DFT-PBEsol predicts that orthorhombic ZrSiO$_4$ (Cmmm) has a frequency of the lowest Γ-point optical mode (negative values denote imaginary frequencies) of 132.8 cm^-1.
rev-vdW-DF2 gives WSe3 (P-421m) (remark: doubtful) a calculated E$_g$ of 0.24 eV.
DFT (LDA) predicts that cubic HfC (Fm-3m) (constrained to the NbC lattice) (remark: doubtful; without LO-TO splitting) has a highest-frequency Γ mode without LO–TO splitting of 562 cm^-1.
PET-OMat-S (machine-learned potential) predicts that Nb4CrN5 (I4/mmm) (remark: not the ground state) has a modulus of rigidity (Hill average) of 118.3 GPa, an isotropic Young's modulus in the Voigt–Reuss–Hill (VRH) scheme of 310.6 GPa, an elastic stiffness constant C$_{11}$ of 448.9 GPa, an elastic stiffness constant C$_{12}$ of 284.1 GPa, an elastic stiffness constant C$_{13}$ of 138.4 GPa and an elastic stiffness constant C$_{33}$ of 485.6 GPa.
revTPSS predicts that trigonal LiRbSO (P3m1) has a calculated minimum direct band gap of 1.175 eV.
DFT (LDA) predicts that trigonal MoHfCO (P3m1) has an average DOS within approximately ±0.2 eV of the Fermi level of 0.390 states/eV per atom and an average v$_F$ of 2.483 10⁵ m/s.
DFT-PBE predicts that SrBaRu2O6 (Fm-3m) (at 8 GPa) has a magnetic moment of 0.33 μ_B/atom.
DFT-PBEsol predicts that KCrS2 (R-3m) has a modulus of rigidity (Hill average) of 37.41 GPa, an isotropic Young's modulus in the Voigt–Reuss–Hill (VRH) scheme of 93.41 GPa, an elastic stiffness constant C$_{11}$ of 123.1 GPa, an elastic stiffness constant C$_{12}$ of 33.37 GPa, an elastic stiffness constant C$_{13}$ of 35.46 GPa and an elastic stiffness constant C$_{33}$ of 103.5 GPa.
PET-OMAD-S (machine-learned potential) gives 4H-SiC (P6$_3$mc) (relaxed from P63mc polymorph 2) a mean atomic volume of 10.4 Å^3/atom. Measurements on SiC (R3m) find a volume of 10.36 Å³/atom (diffraction).
DFT-PBE predicts that orthorhombic ordered Mg$_{0.5}$Hg$_{0.5}$Se$_{0.5}$Te$_{0.5}$ (Pmm2) has a frequency of the lowest Γ-point optical mode (negative values denote imaginary frequencies) of 26.59 cm^-1.
DFT-PBEsol gives orthorhombic Co$_3$GeSi$_2$ (Cmmm) (ε$_{biax}$ = +2% in the (010) plane) a largest Si–ligand distance in the first coordination shell of 2.831 Å and a (010) out-of-plane strain of -2.439 %.
DFT-PBE gives Ga2Al3 (C2/m) (-3.6% biaxial strain in the (001) plane, other dimensions held) an average DOS within approximately ±0.2 eV of the Fermi level of 0.384 states/eV per atom and a mean in-plane stress σ$_∥$ (positive = tensile) of -6.369 GPa.
DFT-PBE predicts that rhombohedral MnFeBiSrO$_6$ (R3) (-3% uniaxial strain parallel to [0001]) has a magnetic moment of 0.80 μ_B/atom.
DFT-r2SCAN gives hexagonal ordered InGa$_{0.5}$Al$_{0.5}$S$_3$ (P-6m2) a CBM effective mass of 0.16 m_0.
vdW-DF-C09 predicts that trigonal ordered GaP$_{0.5}$Sb$_{0.5}$ (P3m1) (constrained to the In$_2$PSb lattice) has an average DOS within approximately ±0.2 eV of the Fermi level of 0.095 states/eV per atom.
DFT-PBEsol gives Sc2InN3 (Immm) (+6.75% shear strain between [100] and [010]) a strain energy per atom of 24.71 meV per atom and a shearing stress of 10.03 GPa.
DFT-HSE06 predicts that anti-Ruddlesden–Popper Ba$_4$As$_2$O (I4/mmm) has a calculated minimum direct band gap of 1.211 eV.
DFT-PBE predicts that tetragonal CuO (P4$_2$/mmc) (uniaxial ε_[110] = +2%, ε$_⊥$ = 0) has an average DOS within approximately ±0.2 eV of the Fermi level of 0.562 states/eV per atom, an average v$_F$ of 2.924 10⁵ m/s, a strain energy per atom of 2.016 meV per atom and a tension-positive uniaxial stress of 2.865 GPa.
DFT (LDA) gives monoclinic CuAgS$_2$ (P2$_1$/c) an average DOS within approximately ±0.2 eV of the Fermi level of 0.388 states/eV per atom.
rVV10 predicts that hexagonal BiTeCl (P6$_3$mc) has a CBM effective mass of 0.20 m_0. As measured, BiTeCl (P63mc) has an electron mass of 0.2 m_e (doped, in the basal plane, Shubnikov-de Haas oscillations).
DFT-PBEsol gives AlN (F-43m) a mean atomic volume of 10.6 Å^3/atom. Measurements on AlN (P63mc) find a volume of 10.43 Å³/atom (diffraction).
DFT (LDA) predicts that monoclinic In$_3$ScAl$_2$N$_6$ (C2) (remark: doubtful: it includes the strain energy of another functional's geometry) has a formation energy of -0.98 eV atom⁻¹.
MACE-MPA-0 (machine-learned potential) gives monoclinic ordered ScTa$_{0.5}$Nb$_{0.5}$O$_4$ (P2) (-2.4% uniaxial strain parallel to [100]) a mean atomic volume of 11.9 Å^3/atom.
DFT-PBE gives Pt2Ni2GeSi3 (Pm) (-1.5% uniaxial strain along [100]) an average DOS within approximately ±0.2 eV of the Fermi level of 0.268 states/eV per atom, a strain energy per atom of 1.920 meV per atom and a tension-positive uniaxial stress of -2.737 GPa.
CHGNet 0.3.0 (machine-learned potential) gives orthorhombic Sn$_2$Co$_3$Mn$_3$ (Amm2) (ε$_{biax}$ = -3% in the (001) plane, all other strains zero) a strain energy per atom of 15.60 meV per atom and a mean in-plane stress σ$_∥$ (positive = tensile) of -5.963 GPa.
rev-vdW-DF2 predicts that TlI-type SnS (+0.8% uniaxial strain parallel to [001]) has a frequency of the lowest Γ-point optical mode (negative values denote imaginary frequencies) of -78.71 cm^-1.
DFT-PBEsol gives tetragonal TiSnSr$_2$O$_6$ (P4/mmm) (P4/mmm starting geometry) a mean atomic volume of 12.6 Å^3/atom.
WC predicts that CaMn4O8 (R-3m) has a mean atomic volume of 11.6 Å^3/atom.
HSEsol gives hexagonal TiO$_2$ (P6$_2$22) a calculated minimum direct band gap of 4.975 eV. As measured, TiO2 (anatase, I41/amd) has a smallest direct gap of 3.5 eV.
DFT-PBE predicts that orthorhombic InZn$_8$Y$_2$Na (Pmm2) (+0.8% uniaxial strain parallel to [001]) has an average DOS within approximately ±0.4 eV of the Fermi level of 0.484 states/eV per atom, a strain energy per atom of 0.306 meV per atom and a tension-positive uniaxial stress of 0.652 GPa.
GW (G₀W₀@PBE) predicts that WMoS2Te2 (P3m1) has a calculated minimum direct band gap of 1.781 eV.
DFT (LDA) predicts that Sn2SSe (Pmn21) has a mean atomic volume of 24.3 Å^3/atom.